Task: estimate the PBE+D3(BJ) result for Zn4Te3S in P-43m (-1.6% equibiaxial strain in (001)).
Answer: average volume per atom 25.8 Å^3/atom

Q: What does r²SCAN give for a sheet of TaIrTe4?
A: The work function Φ is 4.46 eV.

Task: estimate the GGA-PBE result for zinc-blende InP in F-43m (-3% biaxial strain in the (001) plane).
Answer: frequency of the lowest Γ-point optical mode (negative values denote imaginary frequencies) 291.5 1/cm

Q: What does HSE06@PBE give for 6H-silicon carbide in P63mc (ε_[11-20] = +0.5%, uniaxial)?
A: The computed min. direct gap is 4.149 eV.
Experiment gives unstrained SiC (3C, F-43m) a smallest direct gap of 6.0 eV (298 K).

Task: estimate the GFN1-xTB (tight binding) result for AgCuCl2 in R-3m (remark: doubtful).
Answer: hole conductivity effective mass (directional harmonic mean) 3.241 m₀

Q: What does PET-OMAD-S (machine-learned potential) give for D022 titanium trialuminide (at 3 gigapascals) (remark: without LO-TO splitting)?
A: The highest phonon wavenumber at q = 0 (without LO–TO splitting) is 351 1/cm.

Q: What does PET-OMat-S (machine-learned potential) give for half-Heusler lanthanum platinum bismuthide?
A: The average volume per atom is 28.2 Å^3/atom.

Task: estimate the r²SCAN result for a sheet of WMoTe4 (-0.8% biaxial strain in its plane).
Answer: strain energy per atom 1.630 meV/atom and average in-plane stress (tensile positive) -0.905 N/m

Task: estimate the GGA-PBE result for a sheet of SnSe2 (+1.5% biaxial strain in its plane).
Answer: frequency of the lowest Γ-point optical mode (negative values denote imaginary frequencies) 104.0 1/cm

Task: estimate the r²SCAN result for VZr2N3 in I4/mmm (remark: doubtful: it includes the strain energy of another functional's geometry).
Answer: enthalpy of formation -1.74 eV atom⁻¹

Task: estimate the PBE+U result for Ca2CoTe3O9 in P-1.
Answer: lattice parameter along the a axis 7.504 angstrom, b-axis lattice constant 8.008 angstrom and cell length c 8.636 angstrom

Q: What does LDA give for orthorhombic MgGeN2 in Pna21?
A: The computed E_gap is 2.89 eV.
Measurements on MgGeN2 (Pna21) find a band gap of 4.28 eV (film, optical transmittance).